DFT results

Experiment gives SnBaO3 (cubic perovskite, Pm-3m) at ambient pressure a smallest direct gap of 3.1 eV (single crystal, optical transmission). When cubic SnBaO3 in Pm-3m (at 10 GPa) is calculated with GW (G0W0@PBE), the calculated minimum direct band gap is 3.587 eV.